Simulation summary

1. Ti3Sn3N8 (space group P-6): PET-OMAD-S (machine-learned potential) (remark: without LO-TO splitting) highest phonon wavenumber at q = 0 (without LO–TO splitting) 820 1/cm
2. rock-salt AlAs (space group Fm-3m): PET-OMAD-S (machine-learned potential) (remark: without LO-TO splitting) highest phonon wavenumber at q = 0 (without LO–TO splitting) 181 1/cm [experiment: AlAs (zinc blende, F-43m): highest zone-centre phonon 363 cm⁻¹ (Raman)]
3. In₂TeSe (space group R3m, rhombohedral): PET-OMat-S+D3(BJ) (machine-learned potential) (remark: without LO-TO splitting) highest phonon wavenumber at q = 0 (without LO–TO splitting) 208 1/cm
4. B1 CaS, +0.75% (001) biaxial strain: PBE (remark: without LO-TO splitting) highest phonon wavenumber at q = 0 (without LO–TO splitting) 221 1/cm [experiment: unstrained CaS (Fm-3m): highest zone-centre phonon 229 cm⁻¹ (single crystal, infrared reflection)]
5. FeCo₂PtNi₄ (space group P4mm, tetragonal): MACE-MPA-0 (machine-learned potential) (remark: without LO-TO splitting) highest phonon wavenumber at q = 0 (without LO–TO splitting) 237 1/cm
6. Sc2RuAlO6 (space group I4/m): MACE-MPA-0 (machine-learned potential) (remark: without LO-TO splitting) highest phonon wavenumber at q = 0 (without LO–TO splitting) 805 1/cm
7. Ge (space group Ia-3): LDA (remark: without LO-TO splitting) highest phonon wavenumber at q = 0 (without LO–TO splitting) 252 1/cm [experiment: Ge (diamond, Fd-3m): highest zone-centre phonon 300.6 cm⁻¹ (Raman)]
8. Sn2Si3CGe4 (space group R3m): GFN1-xTB (tight binding) (remark: without LO-TO splitting) highest phonon wavenumber at q = 0 (without LO–TO splitting) 557 1/cm
9. Li₂TiMoO₆ (space group Pmm2, orthorhombic): CHGNet 0.3.0 (machine-learned potential) (remark: doubtful: it relaxed to a cell whose proportions differ from the given one's by over 8%; without LO-TO splitting) highest phonon wavenumber at q = 0 (without LO–TO splitting) 790 1/cm
10. NbW₆ (space group Fmmm, orthorhombic): PET-MAD-S 1.6 (machine-learned potential) (remark: without LO-TO splitting) highest phonon wavenumber at q = 0 (without LO–TO splitting) 198 1/cm
11. LuYGa₂O₆ (space group Imm2, orthorhombic), fixed LuYAl₂O₆ cell: r2SCAN (remark: without LO-TO splitting) highest phonon wavenumber at q = 0 (without LO–TO splitting) 831 1/cm
12. RuNiAl₄ (space group R3̄m, rhombohedral): PET-OMat-S (machine-learned potential) (remark: without LO-TO splitting) highest phonon wavenumber at q = 0 (without LO–TO splitting) 307 1/cm
13. Li₃Zn (space group Fm3̄m, cubic): PBEsol (remark: without LO-TO splitting) highest phonon wavenumber at q = 0 (without LO–TO splitting) 377 1/cm
14. In₂CO (space group R3̄m, rhombohedral): SevenNet-l3i5 (machine-learned potential) (remark: without LO-TO splitting) highest phonon wavenumber at q = 0 (without LO–TO splitting) 385 1/cm
15. CsH2PO4 (space group P21/m): r2SCAN (remark: without LO-TO splitting) highest phonon wavenumber at q = 0 (without LO–TO splitting) 2956 1/cm [experiment: CsH2PO4 (P21): highest zone-centre phonon 2680 cm⁻¹ (80 K, Raman)]
16. Au₃Pb (space group Pmmn, orthorhombic): PBEsol (remark: without LO-TO splitting) highest phonon wavenumber at q = 0 (without LO–TO splitting) 143 1/cm